trigonal Sn<sub>2</sub>MoS<sub>2</sub>Se<sub>4</sub> in P-3m1 was studied in rVV10 (remark: doubtful: two programs disagree under rVV10), where its volume per atom equals 24.7 Å³ per atom.
monoclinic CuPdIn in C2/m was studied in DFT-PBEsol, where its electron-phonon resistivity at 300 K equals 9.0 uOhm cm.
Within SCAN, cubic Sr<sub>2</sub>Sn in Fm-3m is found to have a calculated electronic band gap of 0.68 eV.
Within Hartree-Fock, rhombohedral CdZnAlIn<sub>3</sub>O<sub>8</sub> in R3m (remark: doubtful: the cell and its end members may not have kept one structure) is found to have an excess enthalpy over a mechanical mixture of R3m CdZnIn<sub>4</sub>O<sub>8</sub> and R3m CdZnAl<sub>4</sub>O<sub>8</sub> of 72.43 meV atom⁻¹.
Within r²SCAN+D3(BJ), Ag2TeBr6 in R-3 (remark: doubtful) is found to have a CBM effective mass of 2.47 m_0.
TiV2TaC4 in Pmm2 was studied in PET-OMAD-S (machine-learned potential), where its G<sub>H</sub> equals 166.6 GPa, its Hill-averaged Young's modulus equals 417.2 GPa, its ν<sub>VRH</sub> equals 0.252, its speed of sound (longitudinal, polycrystalline) equals 7.844 km s⁻¹, its polycrystalline transverse sound velocity equals 4.514 km s⁻¹ and its Debye temperature from elastic wave velocities equals 701.8 K.
KCaI2Br in P1 was studied in MS-PBEl (remark: doubtful), where its hole effective mass (harmonic mean over directions) equals 3.546 m_0.
Within DFT-PBEsol, tetragonal SiGe<sub>3</sub>O<sub>8</sub> in P-4 (-1.2% (001) biaxial strain) (remark: without LO-TO splitting) is found to have a highest phonon wavenumber at q = 0 (without LO–TO splitting) of 1009 cm⁻¹.
Within DFT-PBEsol, tetragonal Ta<sub>8</sub>Pd in I4/mmm is found to have a calculated electronic band gap of 0.00 eV.
In the lab, TlAlF4 (P4/mmm) shows a volume of 13.87 Å³/atom (diffraction). Within DFT (LDA), tetragonal TlAlF<sub>4</sub> in P4/mmm is found to have a volume per atom of 13.3 Å³ per atom.
rhombohedral CdZn<sub>4</sub>Se<sub>2</sub>Te<sub>3</sub> in R3m (ε_[1-100] = +1%, uniaxial) was studied in DFT-r2SCAN, where its lowest optical-branch frequency at the BZ center (negative for an imaginary mode) equals 25.98 cm⁻¹.
rhombohedral InBPSb in R3m was studied in DFT-PBEsol (remark: without LO-TO splitting), where its highest phonon wavenumber at q = 0 (without LO–TO splitting) equals 681 cm⁻¹.